First-principles data

anatase hafnium dioxide [I4_1/amd, no. 141], (110) slab, 4.2 Å film
functional: HSE06@PBE
calculated band gap: 4.5 eV
measured: bulk HfO2 (phase not stated): band gap 5.8 eV (approximate)

Cu2MgSiSe4 [Pmn2_1, no. 31], Re dopant on a Si site (ReSi), 1 in 4
functional: HSE
calculated widest gap near the Fermi level: 1.075 eV
calculated gap between filled and empty levels: 1.075 eV
net spin moment of the cell: 1 μB
largest spin moment on one atom: 0.772 μB

GaIn5P2As4 [P3m1, no. 156], neutral Ga on the In site (GaIn) (site 2 of 5), 36-atom cell, from the pure elements
functional: GGA-PBEsol
defect formation energy: -0.3 eV

Sn3Pt2 [R-3c, no. 167], (10-11) slab, 11.1 Å film
functional: HSE
calculated band gap: 0.0 eV

RuTaP [Pnma, no. 62], neutral Ta vacancy (VTa), 24-atom cell, from the pure elements
functional: r²SCAN+SOC
remark: doubtful: it includes the strain energy of another functional's geometry
defect formation energy: 2.3 eV

Na2ZrTeO6 [R-3], (11-20) surface, 11.1 Å film
functional: GGA-PBEsol
surface energy: 1.3 J/m²

In2SrI4 [C2/m, no. 12]
functional: r²SCAN-L
mean electron mass: 0.79 electron masses

InRu4Hf3 [C2/m, no. 12]
functional: HSE
calculated band gap: 0.0 eV

InBi2Sb3Te9 [P3m1, no. 156], Zr dopant on a Bi site (ZrBi) (site 1 of 2), 1 in 6
functional: r²SCAN+D3(BJ)
lattice constant a: 4.319 Å
lattice constant c: 30.64 Å
mean distance from the doped site to its 6 nearest neighbours: 2.944 Å
change in volume per atom: -0.833 %

Cu2NiCo3 [P-6m2, no. 187], (11-20) slab, 6.2 Å film
functional: HSE
net moment: 1.1 μB per atom

VNbTa2N4 [Pmm2, no. 25], O dopant on a N site (O_N) (next to 1 Nb, 3 Ta and 2 V), 1 in 16
functional: r²SCAN
lattice constant a: 2.905 Å
lattice constant b: 5.656 Å
lattice constant c: 5.018 Å
mean distance from the doped site to its 6 nearest neighbours: 2.217 Å
change in volume per atom: 0.154 %

GaCuZr [Pnma, no. 62], (010) slab, 8.3 Å film
functional: r²SCAN
density of states within about 0.2 eV of the Fermi level: 0.815 states/eV per atom

ordered Mg4.75Cd0.25Au3 [P312, no. 149]
functional: HSE
remark: doubtful
density of states within about 0.4 eV of the Fermi level: 0.287 states/eV per atom

PtLa2Ge3 [Pmm2, no. 25], Ba dopant on a La site (BaLa) (next to 10 Ge and 2 Pt), 1 in 8
functional: PET-OMAD-S (machine-learned potential)
substitution energy: 0.9 eV

AlTi3O [Cmcm, no. 63], (110) slab, 8.7 Å film
functional: HSEsol
density of states within about 0.2 eV of the Fermi level: 0.574 states/eV per atom

Ca3Zn2Si4 [C2/m], (001) surface, 16.2 Å film
functional: GGA-PBEsol
density of states within about 0.2 eV of the Fermi level: 0.421 states/eV per atom

IrSr3N3 [P6_3/m, no. 176], (0001) slab, 5.2 Å film
functional: SG4
density of states within about 0.2 eV of the Fermi level: 0.980 states/eV per atom

BiPd4As3 [Imm2, no. 44], (010) slab, 18.0 Å film
functional: optB88-vdW
remark: doubtful: it includes the strain energy of another functional's geometry
surface energy: 1.1 J/m²

BaInO3 [Pm-3m], Cd substituting for In, 1 in 7
functional: GGA-PBEsol
density of states within about 0.4 eV of the Fermi level: 0.829 states/eV per atom

EuGe2-type barium silicide, neutral Si on the Ba site (SiBa), 27-atom cell
functional: r²SCAN
density of states within about 0.4 eV of the Fermi level: 0.287 states/eV per atom

Au2ScY2 [P4/mbm, no. 127], neutral interstitial O atom (O_i), 30-atom cell, from the pure elements
functional: MACE-MPA-0 (machine-learned potential)
defect formation energy: -6.1 eV

ordered ZrIn0.5Al0.5 [P4/mmm, no. 123], Si dopant on an Al site (SiAl), 1 in 8
functional: GGA-PBEsol
density of states within about 0.4 eV of the Fermi level: 0.656 states/eV per atom

GaHg2CsTe4 [I222, no. 23], (001) slab, 9.4 Å film
functional: HSEsol
calculated smallest direct gap: 2.399 eV

W2IrRh5 [Amm2]
functional: rVV10
density of states within about 0.4 eV of the Fermi level: 0.700 states/eV per atom

Ti2WSiC4 [P3m1, no. 156]
functional: GGA-PBEsol
volume: 12 Å³ per atom

PdSrTe [I4_1md, no. 109]
functional: SCAN+rVV10
remark: doubtful: it includes the strain energy of another functional's geometry
energy of formation: -1.2 eV per atom

Hg3Zn2SeTe4 [Imm2], neutral Hg vacancy (site 3 of 3), 30-atom cell
functional: r²SCAN
mean outward shift of the defect site's first shell of neighbours: -0.289 Å
largest shift of a host atom: 0.326 Å

BeNa2GeSe4 [I-4, no. 82], Al dopant on a Ge site (AlGe), 1 in 4
functional: GGA-PBEsol
substitution energy: -0.4 eV

calcite-type nickel(II) carbonate
functional: LAK
remark: not the ground state
largest spin moment on one atom: 1.728 μB
measured: ordered moment 1.9 μB (for Ni, at 4.5 K, by neutron diffraction, on a powder)

ZnCaO2 [Pnma, no. 62]
functional: r²SCAN+D3(BJ)-ATM
volume: 12 Å³ per atom

AuCaSrO2Cl [P2/m, no. 10]
functional: DFT-LDA
remark: doubtful: it includes the strain energy of another functional's geometry
energy of formation: -2.4 eV per atom

In4N2PSb [P1]
functional: SOGGA
density of states within about 0.4 eV of the Fermi level: 0.214 states/eV per atom